| Compound | Space group | System | Theory | Remark | Result | experimental value |
|---|---|---|---|---|---|---|
| S phase (MgCuAl₂) | - | (001)-oriented surface, 3.6 Å thick film | DFT-LDA | doubtful: it includes the strain energy of another functional's geometry | γ_surf 1.8 J/m2 | - |
| Pb₂STe | R3̄m | (112̄0)-oriented surface, 4.4 Å thick film | r²SCAN | - | electron affinity χ 3.2 eV | - |
| CaZn₂AsSb | P3m1 | (112̄0)-oriented surface, 8.5 Å thick film | GGA-PBEsol | - | ionization energy 4.1 eV | - |
| 3C-carborundum | - | substitutional antimony on the silicon site, on 1 of 16 sublattice sites | GGA-PBEsol | - | lattice constant a 4.402 Å; average distance from the impurity site to the 4 nearest atoms 2.073 Å; relative change in volume per atom 2.433 % | - |
| MgZnCl₄ | P1̄ | - | PBE+D3(BJ) | - | calculated band gap E_g 4.4 eV | - |
| P₂SeS₂ | Cm | - | r²SCAN+D4 | - | mean atomic volume 21 Å^3/atom | - |
| SnSiGe₂ | R3m | (112̄0)-oriented surface, 8.4 Å layer with hydrogen surface passivation | GGA-PBE | - | calculated band gap E_g 0.9 eV | - |
| Sn5Ge11 | Pm | - | GGA-PBEsol | - | formation energy from the elements 0.1 eV per atom | - |
| ScInN₂ | R3̄m | - | GGA-PBEsol | without LO-TO splitting | maximum zone-center phonon frequency (no LO-TO splitting) 580 cm-1 | - |
| zinc-blende gallium monophosphide | F4̄3m | - | GGA-PBEsol | - | G_H 53.53 GPa; polycrystalline Young's modulus (Hill) 132.7 GPa; elastic constant C11 135.1 GPa; elastic constant C12 59.64 GPa; elastic constant C44 67.69 GPa; ν_VRH 0.239 | shear modulus 56.5 GPa, Young's modulus 140 GPa, C11 140.5 GPa (quoted from Yogurtcu et al. 1981), C12 62 GPa, C44 70.5 GPa (single crystal, 298 K), Poisson's ratio 0.31 (single crystal) |
| HfNbC₂ | Pmmn | - | GGA-PBE | - | D(E) averaged from about 0.4 eV below to about 0.4 eV above E_F 0.286 states/eV per atom | - |
| Al₃Ga₃As₄Sb₂ | Cm | - | AM05 | - | formation energy from the elements -0.3 eV per atom | - |
| Au | Fm-3m | - | DFT-LDA | - | D(E) averaged from about 0.2 eV below to about 0.2 eV above E_F 0.296 states/eV per atom; ⟨v_F⟩ 13.10 10⁵ m/s | - |
| Hf₃CN₂ | P3̄m1 | (101̄0)-oriented surface, 8.3 Å thick film | GGA-PBE | - | D(E) averaged from about 0.2 eV below to about 0.2 eV above E_F 0.345 states/eV per atom | - |
| FeMn | Pm3̄m | neutral iron on the manganese site, 32-site supercell, μ_Fe at the Fe-rich limit | MACE-MPA-0 (machine-learned potential) | - | formation energy 0.1 eV | - |
| PdAu₂Cu₅ | P4/mmm | substitutional magnesium on the gold site (next to 8 Cu and 4 Pd), on 1 of 8 sublattice sites | DFT-LDA | - | D(E) averaged from about 0.4 eV below to about 0.4 eV above E_F 0.284 states/eV per atom | - |